DFT results

According to LDA, tetragonal MnTiSc2Si2(001) (#115) (21.1-Å-thick slab) has a magnetic moment of 0.11 Bohr magnetons per atom.
According to r2SCAN+D3(BJ), a neutral S vacancy (site 3 of 6) in Hf3ZrS6Se2 (P3m1) (48-atom cell) has an average displacement of first-nearest-neighbor atoms away from the defect site of 0.071 angstrom and a largest displacement magnitude among host-lattice atoms of 0.073 angstrom.
At the HISS+SOC level, triclinic GaCsCl3(010) (#2) (19.9-Å-thick slab) shows an IP of 6.94 eV.
As measured, SrN6 (Fddd) has a = 6.12, b = 11.546, c = 11.826 Å (single crystal, single-crystal X-ray diffraction, on the paper's own axes) and a density of 2.73 g/cm³. At the HSE06 level, orthorhombic SrN6 (#70) shows a length of lattice vector a of 6.118 angstrom, a b of 11.58 angstrom, a c lattice constant of 12.03 angstrom, a volumetric mass density of 2.675 g/cc, a mean nearest-neighbour (NN) spacing of 1.384 angstrom and a shortest interatomic distance of 1.164 angstrom.
At the r2SCAN level, iridium incorporated on the platinum sublattice in tetragonal Al5Pt (#140) (sublattice concentration 1/4) shows a length of lattice vector a of 6.377 angstrom, a c lattice constant of 9.860 angstrom, a ⟨dNN⟩ (dopant site, 10-fold coordination) of 2.588 angstrom and a relative change in volume per atom of -0.260 %.
At the HSE06 level, tetragonal CuPt(001) (#141) (9.5-Å-thick slab) shows a WF of 5.44 eV.
According to vdW-DF3-opt1, Sc3RhCu2Al3 (P-62m) has an electronic density of states near the Fermi level (within about 0.4 eV) of 0.730 states/eV per atom.
At the GAM level, orthorhombic ZnCuPd3 (#63) (remark: doubtful: it includes the strain energy of another functional's geometry) shows a formation energy of -0.32 eV per atom.
According to LDA, Hf substituting for Y in Y6MoO12 (R-3) (1 in 12) (remark: doubtful: differences from other cells or methods may come from unequal k-meshes, smearings or other settings) has a highest spin magnetic moment among all atomic sites of 0.732 μB.
According to r2SCAN, a neutral nickel antisite on the selenium site in triclinic Ni2NbTe2Se (#2) (36-atom cell, chemical potentials of the pure elements) (remark: doubtful: it includes the strain energy of another functional's geometry) has a ΔEf of 3.20 eV.
At the PBEsol level, tetragonal Mo2WTa(110) (#123) (6.7-Å-thick slab) shows a WF of 4.79 eV.
At the HSE06 level, trigonal Zn6Cd2S5Se3 (#156) shows a theoretical widest band gap in the vicinity of the Fermi level of 1.841 eV and a theoretical energy of the lowest unoccupied state relative to the highest occupied state of 1.841 eV.
According to HSE06+D3(BJ), a (11-20)-oriented slab of HgMgI2 (thickness t ≈ 8 Å (ordered-cell indices), Br substitution at the outermost I sites) has a theoretical direct band gap of 2.584 eV.
At the MS2 level, cubic CdPd3 (#221) shows an electronic density of states near the Fermi level (within about 0.4 eV) of 0.856 states/eV per atom.
At the optPBE-vdW level, a neutral chromium antisite on the tantalum site (site 1 of 2) in monoclinic Ta3CrTi2C6 (#12) (24-atom cell, chemical potentials of the pure elements) (remark: doubtful: it includes the strain energy of another functional's geometry) shows a ΔEf of 1.56 eV.
According to r2SCAN+SOC, cubic IrGe2(110) (#225) (8.4-Å-thick slab) (remark: doubtful: it includes the strain energy of another functional's geometry) has an E_surf of 1.14 J/m^2.
At the HSE06 level, phosphorus incorporated on the tellurium sublattice (next to 6 Ca) in trigonal Ca2SrTe3 (#164) (8.33% P doping) shows a length of lattice vector a of 4.588 angstrom, a c lattice constant of 11.04 angstrom, a ⟨dNN⟩ (dopant site, 6-fold coordination) of 3.099 angstrom and a relative change in volume per atom of -1.636 %.
At the r2SCAN level, RuB (P-6m2) shows a mean atomic volume of 10.1 Å³ per atom.
At the HSE06 level, orthorhombic SnZr2(100) (#62) (11.8-Å-thick slab) shows a theoretical E_gap of 0.00 eV.
At the r2SCAN+rVV10 level, monoclinic GaInS2(010) (#11) (9.2-Å-thick slab) shows an IP of 5.04 eV.
According to r2SCAN, antimony incorporated on the bismuth sublattice in monoclinic Sc4GeCBi (#11) (sublattice concentration 1/4) has an electronic density of states near the Fermi level (within about 0.4 eV) of 0.589 states/eV per atom.
According to PBEsol, Ta substituting for Hf (next to 6 Fe, 6 Hf and 2 Rh) in Hf6Fe5Rh (C2/m) (1 in 12) has a length of lattice vector a of 7.647 angstrom, a b of 13.20 angstrom, a c lattice constant of 4.414 angstrom, a ⟨dNN⟩ (dopant site, 14-fold coordination) of 2.858 angstrom and a relative change in volume per atom of -0.537 %.
At the optB88-vdW level, tetragonal RuWV (#129) (remark: doubtful: it includes the strain energy of another functional's geometry) shows a formation energy of -0.10 eV per atom.
According to LDA, AuCd-type PtMo(110) (5.8-Å-thick slab) (remark: doubtful: it includes the strain energy of another functional's geometry) has an E_surf of 3.25 J/m^2.